We ran r2SCAN+D4 on thiourea (CH4N2S) (Pnma) and found that its average volume per atom is 10.6 Å3/atom. Experimentally, it has a volume of 11.27 Å³/atom (diffraction).

When Y2Ag2MgGa2 (P-1) (P-1 order) is calculated with HSE06, the calculated band gap E_g is 0.00 eV.

We ran SevenNet-0 (machine-learned potential) on BiMn2Na3O6 (C2) and found that its average volume per atom is 12.7 Å3/atom.

When ordered GeSe0.25Te0.75 (Cm) is calculated with PET-OMAD-S (machine-learned potential) (remark: without LO-TO splitting), the highest phonon wavenumber at q = 0 (without LO–TO splitting) is 180 1/cm.